DFT results

A15 Mo3Sn (space group Pm-3n) | DFT-r2SCAN | unit-cell edge length a 5.099 Å | volumetric mass density 10.18 g cm⁻³ | mean nearest-neighbour distance 2.625 Å; vs observed: a = 5.094 Å
CsSnCl3 (space group I4/mcm) | rSCAN | hole effective mass (harmonic mean over directions) 0.142 m₀
In4Sn2TeS (space group I-4) | DFT-PBEsol | stiffness matrix element C44 20.95 GPa | polycrystalline Poisson's ratio ν (Hill average) 0.322 | speed of sound (longitudinal, polycrystalline) 3.333 km/s | aggregate shear-wave velocity VS 1.707 km/s | Debye temperature (elastic) 177.3 K
Ti4CN2O (space group P2/m) | DFT-r2SCAN | formation energy -1.96 eV per atom